Calculated properties

rhombohedral Ni4GeSi3 [R3], +1% isotropic strain within the (0001) plane by PBE → density of states within about 0.2 eV of the Fermi energy 0.364 states/eV per atom, E(ε) − E(0) 1.642 meV per atom, average of the two in-plane principal stresses (tension taken as positive) 2.232 GPa
rhombohedral Ta2V2C3Si [R3m] by LDA → formation energy per atom -0.52 eV atom⁻¹
PtNiGe2 [P21/m], +0.75% biaxial strain in the (001) plane by PBEsol → cell volume per atom 14.8 Å³/atom
TlCdI3 [Cmcm] by r2SCAN → hole conductivity effective mass (directional harmonic mean) 0.896 m0
rhombohedral MgHgS2 [R3m] by PBE+D3 → theoretical electronic band gap 0.93 eV
GaAl5N6 [Cm] by PBE0@PBE → theoretical electronic band gap 5.54 eV
monoclinic Al6Se5S [Cm] by PET-OMat-S+D3(BJ) (machine-learned potential) (remark: without LO-TO splitting) → highest optical phonon frequency at Γ 461 cm-1
B2 RuAl [Pm-3m] by PBE → theoretical electronic band gap 0.00 eV; vs expt.: band gap 0 eV (metallic, no gap)